DFT results

Ge2IBr3 [P-3m1, trigonal] by optB88-vdW (remark: doubtful: it includes the strain energy of another functional's geometry) → formation energy from the elements -0.79 eV per atom
CSi3Ge4 [P3m1, trigonal] by hybrid DFT (HSE06) (remark: doubtful: it includes the strain energy of another functional's geometry) → formation energy from the elements 0.31 eV per atom
ScAg5 [P4/mmm, tetragonal] by MACE-MPA-0 (machine-learned potential) → formation energy from the elements -0.11 eV per atom
Hf2TaCu [P4/mmm, tetragonal] by DFT (r2SCAN) → formation energy from the elements -0.01 eV per atom
AgCu2SbTe4 [I-42m, tetragonal] by rev-vdW-DF2 → formation energy from the elements 0.04 eV per atom
TiIn6 [Fm-3m, cubic] by hybrid DFT (HSE06) → formation energy from the elements 0.01 eV per atom
Ca6Mg2N [Fm-3m, cubic] by SOGGA → formation energy from the elements -0.32 eV per atom
KRhSe2 [P-3m1, trigonal] by DFT (r2SCAN) → formation energy from the elements -0.87 eV per atom
TiRhZn [P-3m1] by TM → formation energy from the elements -0.58 eV per atom
IrAl2 [Fm-3m, cubic] by AM05+SOC → formation energy from the elements -0.61 eV per atom
Ga2B2P3Sb [R3m, rhombohedral] by DFT (LDA) → formation energy from the elements -0.09 eV per atom
MoSnS2Se2 [Pm, monoclinic] by r²SCAN+rVV10 → formation energy from the elements -0.49 eV per atom
PbHfO3 (lead hafnate) [R3c, rhombohedral] by DFT (LDA) (remark: doubtful: it includes the strain energy of another functional's geometry) → formation energy from the elements -2.92 eV per atom
Co3InN [Pm-3m, cubic] by DFT (r2SCAN) (remark: doubtful) → formation energy from the elements -0.02 eV per atom
NbMoSi4C6 [Pmm2] by MACE-MPA-0 (machine-learned potential) → formation energy from the elements -0.07 eV per atom
Pb2HgZn3Te6 [P3m1, trigonal] by DFT (r2SCAN) → formation energy from the elements -0.38 eV per atom
Ca4As2ClBr [P2/m, monoclinic] by r²SCAN+rVV10+SOC → formation energy from the elements -1.91 eV per atom
MgScIrPt [P4mm, tetragonal] by rSCAN → formation energy from the elements -0.97 eV per atom
TiVW2N2 [Imm2, orthorhombic] by hybrid DFT (HSE06) → formation energy from the elements -0.66 eV per atom
VTi2Se6 [R-3, rhombohedral] by DFT (LDA) (remark: doubtful: it includes the strain energy of another functional's geometry) → formation energy from the elements -0.97 eV per atom
WB2 [R-3m] by BEEF-vdW → formation energy from the elements -0.33 eV per atom
Ag6BiSb [Pmm2, orthorhombic] by hybrid DFT (HSE06) → formation energy from the elements 0.00 eV per atom
SbScF6 [R-3, rhombohedral] by optB88-vdW (remark: doubtful: it includes the strain energy of another functional's geometry) → formation energy from the elements -3.26 eV per atom
ScPdCuSn [F-43m, cubic] by MS-PBEl → formation energy from the elements -0.69 eV per atom
EuLaPd2Sb2 [P-3m1, trigonal] by DFT-PBEsol → formation energy from the elements -1.06 eV per atom
ZrTiIr6 [P4/mmm, tetragonal] by DFT-PBEsol → formation energy from the elements -0.72 eV per atom
Cs2NaLuCl6 double perovskite [Fm-3m] by WC (remark: doubtful: it includes the strain energy of another functional's geometry) → formation energy from the elements -2.34 eV per atom; vs expt.: formation enthalpy = -2390 kJ/mol (ideal cryolite (elpasolite), cubic, single crystal, 298 K, solution calorimetry with thermochemical cycle)
Si3Ge2Sn [I-4m2, tetragonal] by rSCAN (remark: doubtful: it includes the strain energy of another functional's geometry) → formation energy from the elements 0.08 eV per atom
HfCo2In [Fm-3m, cubic] by optB86b-vdW → formation energy from the elements -0.32 eV per atom
W5Ru3 [Pm, monoclinic] by DFT (r2SCAN) → formation energy from the elements 0.15 eV per atom
Ir2CuAl [Fm-3m, cubic] by hybrid DFT (HSE06) → formation energy from the elements -0.46 eV per atom
MoCo5RhGa [Pmmm, orthorhombic] by DFT (r2SCAN) (remark: doubtful: the reference from which the result counts may be unsound) → formation energy from the elements 0.03 eV per atom